Simulation summary

Crystal, Space group, System, Method, Remark, Result, lab value
trigonal BaCoO2, P3_121, "(10-10) face, 6.6-Å-thick slab", GAM, -, largest single-site spin moment (m_max) 2.438 Bohr magnetons, -
GdCu2In, -, "(110) surface slab, approximately 9 Å thick, with Lu on the outermost Gd sites", r2SCAN, -, largest single-site spin moment (m_max) 7.162 Bohr magnetons, -
monoclinic MnFeSnF6, C2, -, HISS, -, largest single-site spin moment (m_max) 4.473 Bohr magnetons, -
orthorhombic perovskite CaCrO3, -, -, HSE06, not the ground state, largest single-site spin moment (m_max) 1.807 Bohr magnetons, "ordered moment 1.2 μB (perovskite, for Cr, quoted experimental value)"
Rb4RhO4, C2/m, -, TASK, -, largest single-site spin moment (m_max) 1.652 Bohr magnetons, -
trigonal Ga2Al4AsSb5, P3m1, "V_{Al}^{0} (site 2 of 4), supercell size: 36 atoms", r2SCAN, -, largest single-site spin moment (m_max) 0.118 Bohr magnetons, -
orthorhombic Cu2MnGeSe4, -, -, r2SCAN, -, largest single-site spin moment (m_max) 4.395 Bohr magnetons, -
triclinic W2V2S7Se, P1, -, HISS, -, largest single-site spin moment (m_max) 1.238 Bohr magnetons, -
In6ReO12, R-3, -, EV93, -, largest single-site spin moment (m_max) 0.769 Bohr magnetons, -
tetragonal ScCr2Ga4, I4/mmm, "(101) face, 7.8-Å-thick slab", r2SCAN+rVV10, "doubtful: the cells may be in different spin or electronic states, so their differences needn't come from the stated change", largest single-site spin moment (m_max) 3.403 Bohr magnetons, -
tetragonal MnSn4Se5, I4, -, PBEsol, -, largest single-site spin moment (m_max) 4.187 Bohr magnetons, -
monoclinic NaZr2TiF11, C2/m, -, SOGGA, -, largest single-site spin moment (m_max) 1.495 Bohr magnetons, -
cubic Fr2PdH6, Fm-3m, "V_{H}^{0}, supercell size: 36 atoms", HISS, "doubtful: differences from other cells or methods may come from unequal k-meshes, smearings or other settings", largest single-site spin moment (m_max) 0.224 Bohr magnetons, -
monoclinic InMnF3, C2/m, "(100) face, 21.6-Å-thick slab", r2SCAN, not the ground state, largest single-site spin moment (m_max) 4.358 Bohr magnetons, -
CoCu7, P21/m, "(010) surface, 6.2 Å film", PBEsol, doubtful: the result may have an error that comes from the set-up or the analysis, largest single-site spin moment (m_max) 1.694 Bohr magnetons, -
tetragonal Cs2IrFCl5, I4mm, -, HSE06, -, largest single-site spin moment (m_max) 0.746 Bohr magnetons, -
trigonal AcCuTeO6, P312, -, PBEsol+U, -, largest single-site spin moment (m_max) 0.922 Bohr magnetons, -
rhombohedral Ag3CuF8, R-3m, -, WC, "doubtful: the run may have ended in a false, metastable or unconverged electronic or spin state", largest single-site spin moment (m_max) 0.000 Bohr magnetons, -
trigonal CsVMo2O8, P-3m1, -, PBEsol+SOC, -, largest single-site spin moment (m_max) 1.588 Bohr magnetons; max. abs. orbital moment on a single atom 0.056 Bohr magnetons, -
orthorhombic Na3PuO4, Fmmm, -, TASK, -, largest single-site spin moment (m_max) 3.647 Bohr magnetons, -
orthorhombic CsRbLi4Sb2, Pmm2, "V_{Sb}^{0} (site 2 of 2), supercell size: 32 atoms", HISS, -, largest single-site spin moment (m_max) 0.032 Bohr magnetons, -
trigonal MnSb2O6, P-31m, "(11-20) face, 7.8-Å-thick slab", LDA+U, -, largest single-site spin moment (m_max) 4.654 Bohr magnetons, -
CsMoO3, P21/m, "(110) surface, 8.0 Å film", r2SCAN, -, largest single-site spin moment (m_max) 0.934 Bohr magnetons, -
orthorhombic Fe2Pt3Al, Cmmm, "V_{Al}^{0}, supercell size: 36 atoms", r2SCAN, -, largest single-site spin moment (m_max) 3.273 Bohr magnetons, -
monoclinic LiFePb2O6, C2/c, -, HSE06, not the ground state, largest single-site spin moment (m_max) 4.132 Bohr magnetons, -
tetragonal FeIn2S4, I-42m, "(101) face, 14.8-Å-thick slab", TASK, -, largest single-site spin moment (m_max) 3.479 Bohr magnetons, -
In3Al2NP4, Cm, "neutral In interstitial, 30-atom cell", r2SCAN+D3(BJ), doubtful: the result may have an error that comes from the set-up or the analysis, largest single-site spin moment (m_max) 0.062 Bohr magnetons, -
rhombohedral Y2MnSnO6, R3, -, LDA, -, largest single-site spin moment (m_max) 4.707 Bohr magnetons, -
α-Sr2VO4, I4/mmm, "(001) surface, 6.3 Å film", rev-vdW-DF2, "doubtful: differences from other cells or methods may come from unequal k-meshes, smearings or other settings", largest single-site spin moment (m_max) 0.641 Bohr magnetons, -
orthorhombic CuMoO4, Cmcm, "(100) face, 8.4-Å-thick slab", r2SCAN, doubtful, largest single-site spin moment (m_max) 0.487 Bohr magnetons, -
scheelite TmVO4, -, -, HSE06, -, largest single-site spin moment (m_max) 1.960 Bohr magnetons, -
tetragonal Ba2CrO3F, P4/nmm, "(100) face, 9.8-Å-thick slab", HISS, -, largest single-site spin moment (m_max) 2.533 Bohr magnetons, -